Formula & Space group & System & experiment & Method & Remark & Mean atomic volume [A^3/atom] \\
\hline
Ir$_2$PdAl$_3$ intermetallic & No. 123 & - & - & PET-OMat-S (machine-learned potential) & - & 14.0 \\
Al$_3$GaS$_3$Se$_3$ & No. 146 & - & - & PBEsol & - & 18.9 \\
V4ReCu3As4 & I4mm & - & - & HSEsol & - & 13.9 \\
SrCuSn3 & I4mm & - & - & MACE-MPA-0 (machine-learned potential) & - & 26.6 \\
FHS & No. 19 & - & - & r²SCAN+D3(BJ) & doubtful: it relaxed to a cell whose proportions differ from the given one's by over 8% & 12.2 \\
TaNb$_3$ intermetallic & No. 63 & - & - & HSE06 & - & 17.9 \\
monoclinic Ba$_2$BiO$_6$Sb & - & uniaxially strained by +3% along [100] & unstrained Ba2BiO6Sb (C2/m): volume 15.54 Å³/atom (diffraction) & PET-OMat-S (machine-learned potential) & - & 16.5 \\
hexagonal FeInO$_3$ & - & P = 12 GPa & FeInO3 (P63/mmc) at ambient pressure: volume 11.67 Å³/atom (296 K, diffraction) & r2SCAN & not the ground state & 11.2 \\
In2GaAsP2 & I-4m2 & - & - & PBEsol & - & 24.4 \\
Ag$_2$S$_4$SiZn & No. 121 & - & - & MACE-MPA-0 (machine-learned potential) & - & 21.5 \\
As$_3$SbSn$_2$Zn$_2$ & No. 5 & -1.6% (001) biaxial strain & - & PET-MAD-S 1.6 (machine-learned potential) & - & 26.2 \\
Co$_7$In intermetallic & No. 225 & - & - & PET-OMat-S (machine-learned potential) & - & 12.0 \\
CN$_2$Nb$_2$Ti & No. 164 & - & - & HSEsol & - & 10.2 \\
CCsFO$_3$Sr & No. 187 & - & - & r2SCAN & - & 17.6 \\
2-MnP$_4$ & - & +2% (010) biaxial strain & unstrained MnP4 (P-1): volume 14.61 Å³/atom (diffraction) & r2SCAN & - & 15.0 \\
S$_2$SeSr$_2$ & No. 12 & - & - & PBEsol & - & 26.3 \\